DFT results

When BiFeO$_3$ [R3c, rhombohedral] is calculated with GGA-PBEsol (remark: not the ground state), the formation energy is -1.3 eV per atom. When zinc-blende GaN [F$\bar{4}$3m, cubic] is calculated with PET-OMAD-S (machine-learned potential), the cell volume per atom is 11 Å³/atom. When GaN (P63mc) is measured, the volume is 11.52 Å³/atom (diffraction).